Computed values

Task: estimate the PET-OMAD-S (machine-learned potential) result for tetragonal ordered Cs$_{3}$Cd$_{0.5}$Zn$_{0.5}$Br$_{5}$ [I$\bar{4}$2m] ((001) in-plane biaxial strain of +1%).
Answer: energy relative to the unstrained cell 0.317 meV/atom and mean in-plane stress, positive in tension 0.126 GPa

Q: What does HSE06@PBE give for orthorhombic BaBr$_{2}$ [Pnma]?
A: The calculated band gap is 5.34 eV.

Q: What does MACE-MPA-0 (machine-learned potential) give for trigonal Cd$_{4}$Zn$_{2}$SSe$_{5}$ [P3m1] ((0001) in-plane biaxial strain of -0.5%)?
A: The volume is 27.1 Å³ per atom.

Task: estimate the PBE result for monoclinic ordered In$_{0.5}$Ga$_{0.5}$N [Cm] (ε_[010] = +1.5%, uniaxial).
Answer: lattice constant a 12.54 Å, lattice constant b 3.437 Å, lattice constant c 8.018 Å, density 6.345 g/cm³, mean distance to the nearest neighbour 2.022 Å and shortest distance from Ga to its first shell of neighbours 1.960 Å

Task: estimate the PET-OMat-S (machine-learned potential) result for rhombohedral Fe-Pt-Pd-Ni compound FePtPdNi [R3m].
Answer: elastic constant C44 59.24 GPa, Poisson's ratio (Hill average) 0.331, longitudinal speed of sound in a polycrystal 4.684 km/s, transverse speed of sound in a polycrystal 2.352 km/s and elastic Debye temperature 328.7 K

Task: estimate the PBEsol result for Ti4Ir7Co [C2/m].
Answer: lattice constant a 8.584 Å, lattice constant b 5.099 Å, lattice constant c 8.816 Å, density 14.65 g/cm³, mean distance to the nearest neighbour 2.591 Å and β of the conventional cell 110.4 °

Task: estimate the rigid-ion Morse (force field) result for orthorhombic ordered Mg$_{0.75}$Zn$_{0.25}$O [Cmmm] (ε_[010] = -0.8%, uniaxial).
Answer: lowest optical phonon at the zone centre (negative if imaginary) 166.8 cm⁻¹

Task: estimate the PBEsol result for AlTaO4 [Pbcn] (-2% uniaxial strain along [010]).
Answer: calculated smallest direct gap 3.470 eV

Task: estimate the PET-OMat-S+D3(BJ) (machine-learned potential) result for tetragonal SrCu$_{2}$B$_{2}$O$_{6}$ [I4/mcm] ((100) in-plane biaxial strain of +3%) (remark: not the ground state).
Answer: volume 12.9 Å³ per atom
Experiment gives unstrained SrCu2B2O6 (I4/mcm) a volume of 12.25 Å³/atom (diffraction).

Task: estimate the GFN1-xTB (tight binding) result for monoclinic Ga$_{5}$ScN$_{6}$ (gallium scandium nitride) [Cm].
Answer: shear modulus (Hill average) 39.60 GPa, Young's modulus (Hill average) 105.3 GPa, Poisson's ratio (Hill average) 0.329, longitudinal speed of sound in a polycrystal 5.387 km/s, transverse speed of sound in a polycrystal 2.719 km/s and elastic Debye temperature 392.8 K

Q: What does PBE give for BaSrTi2O6 [Imm2]?
A: The electron effective mass is 0.77 electron masses.

Q: What does PBEsol give for monoclinic PtPdCo$_{2}$Si$_{4}$ (platinum palladium cobalt silicide) [Pm] (ε_[010] = -1%, uniaxial) (remark: doubtful: it includes the strain energy of another functional's geometry)?
A: The energy relative to the unstrained cell is -0.341 meV/atom.